DFT results

formula	space group	system	expt.	theory	volume per atom [Å³ per atom]
CrI2	P2_1	under biaxial strain of +1.5% in the (010) plane	unstrained CrI2 (Cmc21): volume 33.43 Å³/atom (diffraction)	PET-OMat-S+D3(BJ) (machine-learned potential)	32.4
CNi6Sn2	P-62m	-	-	MACE-MPA-0 (machine-learned potential)	12.4
alpha-Li2O	-	under biaxial strain of +3.6% in the (110) plane	unstrained Li2O (Fm-3m): volume 8.18 Å³/atom (diffraction)	WC	8.8
AlI2Pb2Pd3	Imm2	-	-	rev-vdW-DF2	26.4